Computed values

## triclinic C4H5F3O3 (#2), external pressure of 6 GPa
rVV10 results
cell volume per atom: 8 Å^3/atom

## orthorhombic Pt5Au intermetallic (#65)
DFT (PBEsol) results
optical reflectance for 589 nm light: 75.61 %
index of refraction at 589 nm: 1.980
589 nm extinction coefficient: 4.857
index of refraction at 193 nm: 1.624
193 nm extinction coefficient: 1.263

## ScSiO (R-3m)
GW (G0W0@r2SCAN) results
optical absorption threshold at 10 per micron: 2.030 eV
optical reflectance for 589 nm light: 39.19 %
index of refraction at 589 nm: 4.214
589 nm extinction coefficient: 0.729
index of refraction at 193 nm: 1.744
193 nm extinction coefficient: 1.856

## tetragonal barium lanthanum manganese sulfide BaLaMn2S5 (#123), under biaxial strain of -0.75% in the (001) plane
OFR2 results
calculated energy gap: 0.0 eV

## VNi (P4/mmm)
PET-OMat-S (machine-learned potential) results
C44: 124.1 GPa
ν_VRH: 0.304
isotropic aggregate V_P: 6.347 km s⁻¹
aggregate shear-wave velocity V_S: 3.365 km s⁻¹
Debye temperature Θ_D from the average sound velocity: 491.0 K

## orthorhombic Cs4Au2AsSb (#38)
r2SCAN meta-GGA results
direction-averaged hole mass m_h (harmonic mean): 1.123 m₀

## tetragonal Hf5TaAg2 intermetallic (#115), -1.2% [001] uniaxial strain
r2SCAN meta-GGA results
cell parameter a: 5.448 Å
length of lattice vector c: 5.337 Å
crystal density: 13.51 g/cc
⟨d_NN⟩: 2.763 Å
shortest Ta–neighbor distance in the first coordination shell: 2.668 Å
longest Ta–neighbour distance in the first coordination sphere: 3.308 Å

## Cd8S5Se2Te (P3m1)
WC results
calculated energy gap: 0.0 eV

## rhombohedral Sn5GeN8 (#166)
DFT (PBEsol) results
electron effective mass m*: 0.10 m₀

## NbPt3 (Pm-3m), +1.5% uniaxial strain along [001], other dimensions held
r2SCAN meta-GGA results
DOS near E_F (about ±0.2 eV): 1.310 states/eV per atom
average v_F: 2.565 10⁵ m/s
energy difference ΔE with respect to the unstrained lattice: 3.859 meV per atom
σ_uniaxial (tensile > 0): 5.181 GPa

## orthorhombic ZrAu3 intermetallic (#59), under biaxial strain of +3% in the (010) plane
EAM (force field) results
remark: doubtful: it relaxed to a cell whose proportions differ from the given one's by over 8%
energy difference ΔE with respect to the unstrained lattice: 14.98 meV per atom
direction-averaged in-plane stress σ_ip (positive for tension): 4.269 GPa

## Mn2CoMg (F-43m), on the lattice of Mn2CoAl
r2SCAN meta-GGA results
DOS near E_F (about ±0.2 eV): 0.945 states/eV per atom
average v_F: 2.191 10⁵ m/s
spin polarisation of the electronic states near the Fermi level: -58.54 %
largest local spin magnetic moment μ_spin: 3.486 μ_B

## tetragonal Ru2CuAl3 intermetallic (#123)
DFT (PBEsol) results
cell volume per atom: 13 Å^3/atom

## tetragonal magnesium lanthanum cobalt carbide MgLa2CoC (#123), external pressure of 2 GPa
HSE06 hybrid DFT results
cell volume per atom: 21 Å^3/atom

## Nb3Ir3Ge2Si (P-62m)
PET-OMat-S (machine-learned potential) results
remark: without LO-TO splitting
top zone-centre optical mode: 385 cm^-1

## tetragonal niobium manganese antimonide NbMnSb (#129)
r2SCAN meta-GGA results
DOS near E_F (about ±0.2 eV): 0.718 states/eV per atom

## monoclinic aluminum gallium selenide AlGaSe2 (#8), at the lattice parameters of AlGaTe2
PBEsol0 results
calculated smallest direct gap: 1.706 eV

## monoclinic Ag7Pb3 intermetallic (#12), external pressure of 5 GPa
DFT (PBEsol) results
DOS near E_F (about ±0.2 eV): 0.296 states/eV per atom

## Cu2Sb-type MnAlGe (#129), -0.5% [100] uniaxial strain
PET-OMat-S (machine-learned potential) results
energy difference ΔE with respect to the unstrained lattice: 0.128 meV per atom
σ_uniaxial (tensile > 0): -0.551 GPa

## Ca3Zn3Hg (Imm2)
r2SCAN+SOC results
DOS near E_F (about ±0.2 eV): 0.668 states/eV per atom

## A15 Nb3Au, +0.75% [001] uniaxial strain
DFT (PBEsol) results
cell volume per atom: 17 Å^3/atom
experimental value: unstrained Nb3Au (Pm-3n): volume 17.66 Å³/atom (diffraction)

## hexagonal molybdenum vanadium sulfide Mo3VS8 (#187), under biaxial strain of -1.5% in the (0001) plane
MS-B86bl results
net spin moment: 0.1 μ_B/atom

## tetragonal vanadium molybdenum germanide V2MoGe2 (#127), under biaxial strain of +1% in the (110) plane
r2SCAN meta-GGA results
out-of-plane strain ε_⊥ for the (110) orientation: -0.750 %

## monoclinic PdPt5 intermetallic (#12)
DFT (PBEsol) results
cell volume per atom: 15 Å^3/atom

## rhombohedral potassium iridium fluoride KIrF6 (#166)
r2SCAN meta-GGA results
largest local spin magnetic moment μ_spin: 1.318 μ_B

## MgRh4Al3 (P4/mmm)
DFT (PBEsol) results
cell volume per atom: 13 Å^3/atom

## hexagonal PF3 (#173), external pressure of 4 GPa
rev-vdW-DF2 results
calculated energy gap: 5.7 eV

## rhombohedral nickel copper antimonide Ni5CuSb2 (#166), R-3m-ordered, unlike-pair fraction 100%
DFT (PBEsol) results
DOS near E_F (about ±0.4 eV): 0.603 states/eV per atom

## LaPd2SbAs (P4/nmm)
HSE12s results
cell volume per atom: 21 Å^3/atom

## monoclinic silver manganese gallium selenide Ag2MnGaSe4 (#5)
DFT (PBEsol) results
cell parameter a: 8.237 Å
lattice parameter b: 11.31 Å
length of lattice vector c: 5.825 Å
crystal density: 5.678 g/cc
⟨d_NN⟩: 2.458 Å

## trigonal TiPt3S3Se5 (#156)
r2SCAN+D3(BJ) results
cell volume per atom: 21 Å^3/atom

## monoclinic C4H10N4S2 (#14)
rVV10 results
electron effective mass m*: 1.10 m₀